First-principles data

Calculations on rhombohedral LaScB₂O₆ (space group #148) (+1.5% [112̄0] uniaxial strain, lateral dimensions fixed) with r²SCAN (remark: doubtful) yield a harmonic mean of the directional hole effective masses of 1.918 m_0. Calculations on trigonal ordered Mg₀.₅Cd₀.₅S (space group #156) (-1% uniaxial strain parallel to [112̄0]) with GGA-PBEsol yield a cell volume per atom of 23.6 Å^3/atom. Experimentally, ZnCl2 (I-42d) has a = 5.398, c = 10.33 Å (powder, X-ray diffraction) and a density of 2.91 g/cm³ (α). With GGA-PBE, we obtain for α-zinc chloride a length of lattice vector c of 10.07 Å, a density of 2.633 g/cm3 and a mean nearest-neighbor separation of 2.301 Å. With AM05, we obtain for trigonal W₂MoCrN₄ (space group #164) (-3% uniaxial strain parallel to [0001]) (remark: doubtful: the average over energy may be far from the value at the Fermi level itself, and can even change the other way) a mean density of states in a window of roughly ±0.2 eV centred on EF of 0.456 states/eV per atom. With SevenNet-l3i5 (machine-learned potential), we obtain for monoclinic W₂MoGe₃Si₃ (space group #8) (-1.5% (001) biaxial strain) a strain energy of 7.654 meV atom⁻¹ and an average in-plane normal stress (+ tensile, − compressive) of -5.737 GPa. With GGA-PBEsol, we obtain for BaSrHfSnO6 (space group P4/nmm) a softest optical mode frequency at q = 0 (negative if unstable) of -135.6 cm^-1. Experimentally, GeS (Pnma) has a smallest direct gap of 1.6 eV (single crystal, room-temperature absorption). With GW (G0W0@PBE), we obtain for rhombohedral germanium monosulfide (GeS) (space group #160) (remark: doubtful: the step to a band edge, which was taken from another method's bands, may not hold here) a calculated direct gap Eg,dir of 0.227 eV. In the lab, MnSb (P63/mmc) shows a formation enthalpy of -27.2 kJ/mol (hexagonal, 298 K). Calculations on NiAs-type manganese antimonide (space group #194) with MACE-MPA-0 (machine-learned potential) yield an E_f of -0.06 eV atom⁻¹. With PET-OMat-S (machine-learned potential), we obtain for monoclinic Nb₃AsP₂ (space group #9) (remark: without LO-TO splitting) a maximum zone-center phonon frequency (no LO-TO splitting) of 374 cm^-1. Calculations on Mn2FeNi3 (space group Cmmm) with MEAM (force field) (remark: doubtful: it relaxed to a cell whose proportions differ from the given one's by over 8%) yield a GH of 63.35 GPa, a VRH Young's modulus of 168.7 GPa, a Poisson's ratio (Voigt–Reuss–Hill average) of 0.331, a longitudinal acoustic velocity (polycrystalline average) of 5.555 km s⁻¹, a transverse wave speed cT in a polycrystalline solid of 2.791 km s⁻¹ and a θD from elastic constants of 411.3 K. With RPBE, we obtain for trigonal ordered CdSe₀.₅Te₀.₅ (space group #156) an E_f of -0.55 eV atom⁻¹. With PW91, we obtain for monoclinic PtPdAuCd (space group #10) (+3% (001) biaxial strain) a mean density of states in a window of roughly ±0.2 eV centred on EF of 0.518 states/eV per atom and an average electron speed at the Fermi level of 5.671 10⁵ m/s.